Simulation summary

At the rev-vdW-DF2 level, Sn2Li7 (Cmmm, orthorhombic) shows an average volume per atom of 18 Å^3/atom. Measurements on it find a volume of 17.84 Å³/atom (diffraction).
According to WC, titanium monosilicide (P4/nmm, tetragonal) has an average volume per atom of 15 Å^3/atom.
According to Stillinger-Weber (force field), Hg2STe (P3m1, trigonal) has an average volume per atom of 29 Å^3/atom.
According to optB88-vdW+U, Sr2NbSnO6 (P4/mmm) has an average volume per atom of 14 Å^3/atom.
According to PBEsol, PtPdCl4 (Pc, monoclinic) has an average volume per atom of 24 Å^3/atom.
At the PBEsol level, WMoN2 (P3m1) (+1.5% uniaxial strain along [0001]) shows an average volume per atom of 12 Å^3/atom.
According to PET-OMat-S+D3(BJ) (machine-learned potential), MgGeO3 (Cm) (-0.5% uniaxial strain along [100]) has an average volume per atom of 11 Å^3/atom. Experiment gives unstrained MgGeO3 (C2/c) a volume of 10.88 Å³/atom (293 K, diffraction).
At the MACE-MPA-0 (machine-learned potential) level, AlGaPSb (Pmm2, orthorhombic) shows an average volume per atom of 25 Å^3/atom.
At the PBE level, rock-salt scandium antimonide (Fm-3m, cubic) shows an average volume per atom of 25 Å^3/atom. In the lab, it shows a volume of 25.14 Å³/atom (diffraction).
According to RPBE+U, sulvanite-type copper tantalum selenide (P-43m, cubic) has an average volume per atom of 26 Å^3/atom.
At the r2SCAN level, Ni4MgS6 (R-3, rhombohedral) (-0.5% [0001] uniaxial strain) shows an average volume per atom of 15 Å^3/atom.
At the rigid-ion Morse (force field) level, cubic BaTiO3 (Pm-3m) (+0.5% uniaxial strain along [110]) shows an average volume per atom of 13 Å^3/atom. As measured, unstrained BaTiO3 (Pm-3m) has a volume of 12.87 Å³/atom (diffraction).
According to PBE, CuAl (P6_3/mmc, hexagonal) has an average volume per atom of 16 Å^3/atom. As measured, CuAl (C2/m) has a volume of 14.03 Å³/atom (diffraction).
According to PET-OMAD-S (machine-learned potential), Al3P2As (Imm2) (-1% uniaxial strain along [001]) has an average volume per atom of 21 Å^3/atom.
According to SevenNet-l3i5 (machine-learned potential), Nb2TaCO2 (Cm, monoclinic) has an average volume per atom of 11 Å^3/atom.
At the Stillinger-Weber (force field) level, Hg3S2Se (P3m1) shows an average volume per atom of 26 Å^3/atom.